B2 CoFe, +2% biaxial strain in the (001) plane by SevenNet-l3i5 (machine-learned potential) => volume 11.5 Å³ per atom [lab value: unstrained CoFe (Pm-3m): volume = 11.66 Å³/atom (diffraction)]
anti-Ruddlesden-Popper OP₂Sr₄ (No. 139) by GGA-PBE => formation energy -1.55 eV per atom
Si₂TaZr (No. 166) by GGA-PBEsol => density 7.686 g/cm³, mean distance to the nearest neighbour 2.585 Å, lattice constant a 3.691 Å, lattice constant c 18.04 Å, mean distance from the Zr site to its 6 nearest neighbours 2.655 Å
AlSb (F-43m) by r²SCAN => formation energy -0.27 eV per atom [lab value: formation enthalpy = -50.2 kJ/mol (zincblende, 300 K)]
Al₂AsBSb₂ (No. 156) by GGA-PBE => elastic constant C44 32.72 GPa, Poisson's ratio (Hill average) 0.242, Vickers hardness (empirical estimate) 5.982 GPa, longitudinal speed of sound in a polycrystal 5.130 km/s, transverse speed of sound in a polycrystal 2.993 km/s, elastic Debye temperature 342.7 K
AgAu₅ (No. 10) by GGA-PBEsol => volume 17.0 Å³ per atom
Al₅InN₆ (No. 10) by GGA-PBE (remark: doubtful: it includes the strain energy of another functional's geometry) => formation energy -0.86 eV per atom
C₅Ga₃Rb (No. 38) by GGA-PBEsol => volume 22.5 Å³ per atom
rutile GeO₂ by MACE-MPA-0 (machine-learned potential) => volume 9.7 Å³ per atom [lab value: volume = 9.20 Å³/atom (diffraction)]
B1 CTa by GGA-PBEsol => density of states within about 0.2 eV of the Fermi level 0.313 states/eV per atom, mean Fermi velocity 9.596 10⁵ m/s
Ag₂LaNaZn₂ (No. 8), +0.8% uniaxial strain along [010] by PET-MAD-S 1.6 (machine-learned potential) => volume 21.7 Å³ per atom
InGa3Se3S (P3m1) by PET-OMat-S+D3(BJ) (machine-learned potential) => formation energy -0.55 eV per atom
Ti2CS2 (I4/mmm) by r²SCAN (remark: doubtful) => density of states within about 0.2 eV of the Fermi level 0.191 states/eV per atom
ordered CdS₀.₂₅Se₀.₂₅Te₀.₅ (No. 156) by r²SCAN => mean electron effective mass 0.10 electron masses
Ni2In-type GeMnNi by RPBE => volume 13.1 Å³ per atom
ZnGaAlO4 (Imma), -2.4% biaxial strain in the (001) plane by PBE+D3(BJ) => mean electron effective mass 0.30 electron masses